Calculated properties

At the MACE-MPA-0 (machine-learned potential) level, Ba7CaCd2 (P1) shows a Hill shear modulus of 7.94 GPa, a VRH Young's modulus of 19.49 GPa, a highest Gamma-point phonon wavenumber of the calculated cell of 102.9 cm-1, a mixing energy relative to Ca4Cd and Ba4Cd in the I4/m structure of 9.719 meV per atom, an isotropic Poisson ratio (VRH) of 0.227 and a vL (polycrystal) of 2.378 km s⁻¹. At the r2SCAN level, Sr2La2S3OCl2 (Pm, monoclinic) shows a lowest optical phonon frequency at Γ (imaginary shown as negative) of 42.53 cm-1, a mean clamped-ion dielectric constant of 3.016 and a mean long-wavelength refractive index of 1.737. At the SevenNet-l3i5+D3(BJ) (machine-learned potential) level, CuSc3O6 (P-1, triclinic) shows a ΔHf of -2.80 eV/atom. According to r2SCAN+D3(BJ)-ATM, CuPdTiY (F-43m, cubic) has a volume of 18.1 Å3/atom. At the rVV10 level, Nb3S2 (I4/mmm) shows a volume of 18.3 Å3/atom. At the WC level, L12 Rh3Ta (Pm-3m, cubic) (under uniaxial strain of +2.4% in the [001] direction) shows an average DOS within approximately ±0.2 eV of the Fermi level of 0.552 states/eV per atom and a ⟨vF⟩ of 5.142 10⁵ m/s. At the PBEsol level, Rb4ClBr3 (Pm-3m, cubic) (+2.4% [110] uniaxial strain, lateral dimensions fixed) shows an E(ε) − E(0) of 1.576 meV per atom and a uniaxial normal stress (compression negative) of 0.528 GPa. According to SCAN, AgGaSe2 (R-3m) (on the lattice of AgAlSe2) has a theoretical direct gap Eg,dir of 0.635 eV. Experimentally, unstrained AgGaSe2 (I-42d) has a band gap of 1.7 eV (optical absorption edge). According to r2SCAN, C16 Zr2Ni (I4/mcm) has a ΔHf of -0.31 eV/atom. In the lab, Zr2Ni (I4/mcm) shows a formation enthalpy of -112 kJ/mol (powder, calorimetry). At the LDA level, CsO4Br (F-43m, cubic) (remark: doubtful) shows a directionally averaged hole effective mass (harmonic mean) of 2.254 m₀. At the PBEsol level, RuTa5 (C2/m, monoclinic) shows an average DOS within approximately ±0.2 eV of the Fermi level of 0.669 states/eV per atom, a Hill shear modulus of 92.15 GPa, a VRH Young's modulus of 244.0 GPa, an isotropic Poisson ratio (VRH) of 0.324, a vL (polycrystal) of 4.624 km s⁻¹ and a polycrystalline transverse sound velocity of 2.358 km s⁻¹. At the r2SCAN level, CsCl-type KH (biaxially strained by +2.4% in the (001) plane, cell otherwise fixed) shows a mean nearest-neighbor separation of 2.961 Å, a minimum distance from H to its nearest neighbors of 2.961 Å and a distance from H to its farthest first-shell neighbor of 2.961 Å. At the HSE06+D3 level, Sb2Se3 (P-3m1, trigonal) shows a volume of 27.7 Å3/atom. When Sb2Se3 (Pnma) is measured, the volume is 26.92 Å³/atom (diffraction). At the WC level, Ta2NaKO6 (Fm-3m, cubic) (remark: doubtful) shows a directionally averaged hole effective mass (harmonic mean) of 1.544 m₀. According to HSE06, KHCl2 (I4/mcm, tetragonal) has a theoretical direct gap Eg,dir of 6.895 eV. At the vdW-DF2 level, TiMo2C3 (I4/mmm, tetragonal) shows an average DOS within approximately ±0.2 eV of the Fermi level of 0.516 states/eV per atom. According to r2SCAN, Zn2HgMgTe4 (I-42m, tetragonal) has a mean clamped-ion dielectric constant of 7.819 and a mean long-wavelength refractive index of 2.796. According to OFR2, Mg3SrO4 (Pm-3m, cubic) has a ΔHf of -2.43 eV/atom. According to PBEsol, CePdAs (P63/mmc) (remark: without LO-TO splitting) has a highest phonon wavenumber at q = 0 (without LO–TO splitting) of 231 cm-1. According to AM05, delafossite CuAlO2 (R-3m) has a theoretical direct gap Eg,dir of 2.509 eV. According to GFN1-xTB (tight binding), cubic BAs (under uniaxial strain of -3% in the [001] direction) (remark: without LO-TO splitting) has a highest phonon wavenumber at q = 0 (without LO–TO splitting) of 716 cm-1. In the lab, unstrained BAs (zinc blende, F-43m) shows a highest zone-centre phonon of 698 cm⁻¹ (single crystal, 294 K, Raman spectroscopy). According to PBEsol, AgLiSO4 (I-4, tetragonal) has an incompressibility of 49 GPa. At the HSE12 level, Au3Zn (P4/mmm) shows a volume of 16.7 Å3/atom. Experimentally, Au3Zn (Cmce) has a volume of 16.26 Å³/atom (diffraction). At the BLYP level, TiCuZnAl (Pmmm) shows a ΔHf of -0.24 eV/atom. According to r2SCAN, MgBa3O4 (Pm-3m, cubic) has a crystallographic density Dx of 5.414 g/cm^3, a mean nearest-neighbor separation of 2.677 Å, a cell parameter a of 5.354 Å, an average distance between Mg and its 6 nearest neighbours of 2.677 Å and an average distance between Ba and its 6 nearest neighbours of 2.677 Å. At the AM05 level, K2SbO3F (I4mm, tetragonal) shows a directionally averaged hole effective mass (harmonic mean) of 1.296 m₀. At the PBEsol level, NaGeSb (P6_3mc, hexagonal) (biaxially strained by +2% in the (0001) plane, cell otherwise fixed) (remark: without LO-TO splitting) shows a highest phonon wavenumber at q = 0 (without LO–TO splitting) of 209 cm-1. According to PBEsol, Co3CaB (Pm-3m, cubic) has a theoretical electronic band gap of 0.00 eV. At the LDA level, AlB2-type YB2 (P6/mmm, hexagonal) shows an average DOS within approximately ±0.4 eV of the Fermi level of 0.357 states/eV per atom. At the r2SCAN level, Pd3Ta (P6_3/mmc, hexagonal) shows a theoretical electronic band gap of 0.00 eV. According to r2SCAN-L, BiIn4Sb3 (I4mm, tetragonal) (pressure: 2 GPa) has a volume of 28.5 Å3/atom. At the PBEsol level, GaIn2As2Sb (P1, triclinic) (remark: doubtful: it relaxed to a cell whose proportions differ from the given one's by over 8%) shows a highest Gamma-point phonon wavenumber of the calculated cell of 243.5 cm-1.